Ba2SnO4 (I4/mmm): theory against experiment

Volume
- calculated, rigid-ion Morse (force field): 16.36 Å³/atom
- calculated, DFT-PBE: 17.13 Å³/atom
- calculated, PET-MAD-S 1.6 (machine-learned potential): 16.44 Å³/atom
- calculated, MACE-MPA-0 (machine-learned potential): 17.02 Å³/atom
- calculated, DFT-PBEsol: 16.49 Å³/atom
- calculated, vdW-DF: 17.89 Å³/atom
- calculated, WC: 16.54 Å³/atom
- calculated, CHGNet 0.3.0 (machine-learned potential): 17.09 Å³/atom
- experiment: 16.17 Å³/atom (diffraction)

Lattice constant a
- calculated, DFT-PBE: 4.224 Å
- experiment: 4.146 Å (powder X-ray diffraction)

Lattice constant c
- calculated, DFT-PBE: 13.44 Å
- experiment: 13.295 Å (K2MgF4 type)
- experiment: 13.29 Å (powder X-ray diffraction)
- experiment: 13.27 Å
- experiment: 13.283 Å (powder)